Simulation summary

β-BeO by HSE06 → computed energy band gap 9.09 eV [measured: BeO (P63mc): band gap = 10.6 eV]
Sc<sub>17</sub>Zr<sub>18</sub>Re (space group P312, No. 149) by PBEsol → computed energy band gap 0.00 eV
W<sub>3</sub>TeSe<sub>5</sub> (space group Cm, No. 8) by HSE06 → computed energy band gap 1.42 eV
MgIn<sub>3</sub>As<sub>3</sub>Te (space group R3m, No. 160) by r2SCAN+rVV10 → computed energy band gap 0.71 eV
NaGeN (space group P6<sub>3</sub>mc, No. 186) by HSE06 → computed energy band gap 2.58 eV
Al<sub>2</sub>SbAs (space group R3m, No. 160) by HSE06 → computed energy band gap 1.19 eV
In<sub>2</sub>SbAs (space group P-4m2, No. 115) by r2SCAN+rVV10 → computed energy band gap 0.00 eV [measured: InAs0.50Sb0.50 (alloy, zinc blende, F-43m): band gap = 0.11 eV (film, 5 K, magneto-infrared transmission)]
Y<sub>2</sub>Te<sub>2</sub>O<sub>7</sub> (space group P2/c, No. 13) by DD-RSH-CAM with spin-orbit coupling → computed energy band gap 4.09 eV
Cs<sub>2</sub>GeCl<sub>4</sub> (space group Pnma, No. 62) by HSE06 → computed energy band gap 4.69 eV
Bi<sub>2</sub>In<sub>3</sub>O<sub>4</sub>F<sub>7</sub> (space group Aem2, No. 39) by r2SCAN+rVV10 → computed energy band gap 2.72 eV
Cu<sub>29</sub>Be<sub>3</sub>Ge<sub>4</sub> (space group P31m, No. 157) by r²SCAN → computed energy band gap 0.00 eV
AgTaO<sub>3</sub> (space group Pnn2, No. 34) by r²SCAN → computed energy band gap 1.73 eV